Crystal	Space group	Case	Theory	Remark	Result	expt.
rutile (titania)	-	(001) in-plane biaxial strain of -1%	GGA-PBEsol	-	(001) out-of-plane strain 0.693 %	-
InB2AlP4	Amm2, No. 38	-1% [001] uniaxial strain	PET-MAD-S 1.6+D3(BJ) (machine-learned potential)	-	V/N 16 Å^3/atom	-
LaNbO4	Cmmm	-	r²SCAN	-	effective mass of electrons 0.82 m₀	-
Pd8Ge3Si	Pmm2	at 8 GPa	r²SCAN	-	longest Pd bond length in the first coordination shell 2.859 angstrom; (V − V0)/V0 -4.387 %	-
Ba3SeTe2	P-6m2, No. 187	-	HSE06@PBE	-	theoretical direct band gap 2.810 eV	-
Sr2Co2Zn5F18	P-1, No. 2	-	PBE+U	-	cell parameter a 6.899 angstrom; unit cell dimension b 7.383 angstrom; c 7.657 angstrom	-
K2TaNbO6	P4mm, No. 99	-	DFT-LDA	-	enthalpy of formation -2.9 eV/atom	-
HfTiGe2	R-3m	-	PET-OMat-S (machine-learned potential)	-	elastic stiffness constant C44 71.85 GPa; isotropic Poisson ratio (VRH) 0.357; aggregate compressional wave velocity VP 4.284 km s⁻¹; vt (polycrystal) 2.020 km s⁻¹; θD^el 254.6 K	-
Ir9Co2Zn6B5	Pmm2, No. 25	-	GGA-PBE	-	V/N 12 Å^3/atom	-
SiTeBr2	C2/m, No. 12	-	DFT-LDA	doubtful: it includes the strain energy of another functional's geometry	enthalpy of formation -0.3 eV/atom	-
Zn3Sb2	Pn-3m	-	SevenNet-l3i5 (machine-learned potential)	-	V/N 25 Å^3/atom	-
BaCu2O2	I41/amd	-	MS2	-	theoretical band gap 1.5 eV	-
In3AlN4	Pm, No. 6	(100) in-plane biaxial strain of -0.75%	GGA-PBEsol	-	V/N 14 Å^3/atom	-
Na4BaS2I2	P4/mmm	-	PW91	-	theoretical direct band gap 2.036 eV	-
GaAlP2	R3m, No. 160	-	r²SCAN	-	B0 90 GPa	-
BaLi2Se2	I4/mmm, No. 139	-	PET-OMat-S (machine-learned potential)	without LO-TO splitting	highest Γ-point phonon frequency 379 cm-1	-
SnGeO4	Pnc2, No. 30	-	GW (G0W0@PBEsol)	-	theoretical band gap 3.0 eV	-
CdZnS2	P-4m2, No. 115	-	PBE0@PBE	-	theoretical band gap 3.3 eV	-
ReSn2S3Se3	P3m1, No. 156	-	rev-vdW-DF2	-	enthalpy of formation -0.3 eV/atom	-
cubic perovskite BZO	-	(110) in-plane biaxial strain of +1.2%	GGA-PBE	-	lowest q = 0 optical phonon frequency ν_opt (minus sign if imaginary) 76.78 cm-1	-
PbFCl-type SrFCl	-	-	PET-OMat-S (machine-learned potential)	-	elastic stiffness constant C44 23.26 GPa; isotropic Poisson ratio (VRH) 0.290; aggregate compressional wave velocity VP 4.503 km s⁻¹; vt (polycrystal) 2.450 km s⁻¹; θD^el 297.5 K	C44 28.7 GPa (ultrasonic and Brillouin scattering)
rock-salt tin monoarsenide	-	-	r2SCAN+rVV10	-	V/N 23 Å^3/atom	-
Mg6S5Se	P3m1, No. 156	+2% (10-10) biaxial strain, out-of-plane dimension fixed	DFT-LDA	-	hole effective mass mh* harmonically averaged over directions 0.634 m₀	-
zinc-blende silver(I) bromide	-	-	GW (G0W0@PBE)	-	theoretical band gap 2.2 eV	AgBr (NaCl structure, Fm-3m): band gap 2.68 eV (indirect, at low temperature)
FeNi2Nb4As8	P-4m2	-	GGA-PBE	-	V/N 16 Å^3/atom	-
Zn3TlPAs2	P-6m2	-0.5% biaxial strain in the (0001) plane	r²SCAN	-	cell parameter a 3.933 angstrom; c 11.24 angstrom; crystal density 6.410 g/cc; average distance from each atom to its closest neighbor 2.499 angstrom; shortest P–neighbor distance in the first coordination shell 2.270 angstrom; longest P bond length in the first coordination shell 2.407 angstrom	-
Cu2ZnSnS3Se	P1, No. 1	+1.2% [010] uniaxial strain	r²SCAN	-	V/N 21 Å^3/atom	-
SnPbSi6	R3m, No. 160	(0001) in-plane biaxial strain of -0.5%	GFN1-xTB (tight binding)	-	V/N 24 Å^3/atom	-
Ca2In2O5	C2/c, No. 15	-	HSE	-	theoretical direct band gap 2.496 eV	-
RhCuAl2	P4/mmm, No. 123	-	GGA-PBE	without LO-TO splitting	highest Γ-point phonon frequency 351 cm-1	-
bcc titanium	-	pressurized to 20 GPa	WC	-	DOS within ~0.2 eV of EF 1.839 states/eV per atom; avg. Fermi velocity vF 3.535 10⁵ m/s	-
rock-salt GeSe	Fm-3m	-	GGA-PBEsol	-	V/N 21 Å^3/atom	GeSe (Pnma): volume 22.57 Å³/atom (diffraction)